Computed values

RPBE gives beta-Nb₃Br₈ (remark: it relaxed far from the starting structure; in its own antiferromagnetic order) a net moment of 0.00 μB per atom. revPBE predicts that EuSe₂ (No. 140) has a net moment of 2.33 μB per atom. Experiment gives it a saturation moment per atom of 2.333 μB (tetragonal, single crystal, in a saturating field, 2 K, isothermal magnetisation). vdW-DF3-opt2 predicts that Heusler Co₂FeSi has a net moment of 1.34 μB per atom. Experiment gives Co2FeSi (Fm-3m) a saturation moment per atom of 1.5 μB (L2_1, ordered bulk samples). SCAN gives α-MnSO₄ (remark: in its own antiferromagnetic order) a net moment of 0.00 μB per atom.